First-principles data

1. MgPbBr4 in P2/m, Sb substituting for Pb, 1 in 4: DD-r2SCANH (remark: doubtful) calculated maximum gap around the Fermi energy 2.379 eV
2. NiCo2Ge2 in P-6m2, (11-20) surface, 7.7 Å film: DFT-PBEsol (remark: not the ground state) N(E) within ~0.2 eV of E_F 0.940 states/eV per atom, spin polarization near the Fermi level -37.40 %, max. atomic spin moment m_s 0.966 Bohr magnetons
3. SrZn₅ in P6/mmm: HSEsol N(E) within ~0.4 eV of E_F 0.330 states/eV per atom
4. Ru₄Ti₅W in P4/mmm: r2SCAN+SOC (remark: doubtful: it includes the strain energy of another functional's geometry) formation enthalpy -0.66 eV atom⁻¹
5. MAX-phase CGaMo₂, Co dopant on a Ga site (Co_Ga), 1/8 substitution: DFT (r2SCAN) lattice parameter a 3.038 Å, lattice parameter c 13.16 Å, avg. dopant–NN distance (12 neighbors) 2.887 Å, ΔV_atom/V_atom -0.664 %
6. Ti3IrO in I4/mcm, neutral O vacancy, 30-atom cell, from the pure elements: DFT (r2SCAN) ΔE_f 6.02 eV
7. BaPt4Al4 in I4/m, (100) surface, 8.7 Å film: hybrid DFT (HSE06) (remark: doubtful: it includes the strain energy of another functional's geometry) surface energy 1.25 J m⁻²
8. IrLaOSb in P4/nmm: DFT-PBEsol c33 93.01 GPa, c44 53.86 GPa, VRH Poisson's ratio 0.274, polycrystalline P-wave velocity 4.050 km s⁻¹, v_t (polycrystal) 2.260 km s⁻¹, elastic-constant Debye temperature T_D 278.9 K
9. IrMg₄PtSi₂ in P6̄m2: DFT (r2SCAN) lattice parameter a 4.222 Å, lattice parameter c 8.642 Å, ρ_calc 6.731 g/cm^3, mean distance to the closest neighbouring atom 2.624 Å, separation of the closest pair of atoms 2.437 Å
10. CHf₃N₃V in Amm2, neutral vacancy on the vanadium sublattice (v_V), vs. pure elements, 32 atoms/cell: DFT-PBEsol (remark: doubtful) ΔE_f 2.77 eV
11. chromium diarsenide (CrAs₂) in Pnn2, Se dopant on an As site (Se_As), 1/24 substitution: DFT (LDA) (remark: doubtful: it includes the strain energy of another functional's geometry) substitution energy E_sub -0.30 eV
12. AsCdNa (001) surface in Pnma, 4.0 Å thin film: DFT-PBEsol E_vac − E_VBM 3.30 eV
13. GeMoO₄ (110) surface in I4₁md, 6.8 Å thin film: DFT (r2SCAN) calculated band gap E_g 0.93 eV
14. O₆SbTeTl in P312: SevenNet-0 (machine-learned potential) lowest optical phonon frequency at Γ (imaginary shown as negative) 46.17 cm^-1
15. As₂HgK₂Na₂ (112̄0) surface in R3̄m, 10.6 Å thin film: HISS calculated band gap E_g 1.33 eV
16. GeHfRu₂ (110) surface in Fm3̄m, 6.6 Å thin film: DFT (r2SCAN) (remark: doubtful) N(E) within ~0.2 eV of E_F 0.674 states/eV per atom
17. ScIrO4 in P21/c, (001) surface, 7.0 Å film: r2SCAN+rVV10 surface energy 1.59 J m⁻²
18. CCoLa (001) surface in P2₁/c, 11.1 Å thin film: HSE12s+SOC E_vac − E_VBM 2.49 eV
19. Sc4MoAl3 in Fmmm: DFT-PBEsol (remark: doubtful: the average over energy may be far from the value at the Fermi level itself, and can even change the other way) N(E) within ~0.4 eV of E_F 0.685 states/eV per atom
20. GaIn₂Mg₆ in P6̄2m: PET-OMat-S (machine-learned potential) (remark: without LO-TO splitting) highest Γ-point phonon frequency 234 cm^-1
21. manganese monoselenide (MnSe) in R3̄m, neutral vacancy on the Mn sublattice (V_Mn) (7-fold site), supercell of 24 atoms: DFT-PBEsol (remark: not the ground state) mean outward displacement of first-shell atoms from the defect site 0.027 Å, max. displacement of host atoms 0.076 Å
22. AuMn₄N₂Ni in P6̄m2: DFT (r2SCAN) lattice parameter a 2.857 Å, lattice parameter c 12.86 Å
23. FeCo3Ge in Cmcm, (001) surface, 4.0 Å film: optB88-vdW E_vac − E_F 4.61 eV
24. Hg₂S₄SeZn₃ (010) surface in Cm, 7.9 Å thin film: DFT (r2SCAN) CBM depth below vacuum 4.25 eV
25. IO₂PbSb in Cmcm: HISS calculated minimum vertical band gap 3.033 eV; vs experimental value: IO2PbSb (alloy, I4/mmm): band gap 2.48 eV (UV/Vis diffuse reflectance)
26. chalcopyrite cadmium germanium diphosphide: DSH calculated maximum gap around the Fermi energy 1.692 eV, calculated energy of the lowest unoccupied state relative to the highest occupied state 1.692 eV; vs experimental value: band gap 1.72 eV
27. GeMn₂ (001) surface in I4/mmm, 6.1 Å thin film: v2-sregTM N(E) within ~0.2 eV of E_F 0.441 states/eV per atom, spin polarization near the Fermi level 22.57 %, max. atomic spin moment m_s 3.044 Bohr magnetons
28. Hg₄SSe₃ in P3m1, As dopant on a S site (As_S), 1/4 substitution: DFT (r2SCAN) lattice parameter a 4.325 Å, lattice parameter c 14.28 Å, avg. dopant–NN distance (4 neighbors) 2.560 Å, ΔV_atom/V_atom 0.302 %
29. SrRuIrGa2 in I-4m2: DFT (r2SCAN) lattice parameter a 4.292 Å, lattice parameter c 10.42 Å
30. RhSc₃ in Pnma, Ti dopant on a Sc site (Ti_Sc) (12-fold site), 1/24 substitution: SOGGA (remark: doubtful: it includes the strain energy of another functional's geometry) substitution energy E_sub 0.52 eV
31. CdO₃Zn₂ (010) surface in Cc, 5.0 Å thin film: r2SCAN+D4 CBM depth below vacuum 4.18 eV
32. Sn2Ge2BSi7 in P1, middle pair: PET-OMat-S (machine-learned potential) pair association energy (negative favors association) 0.036 eV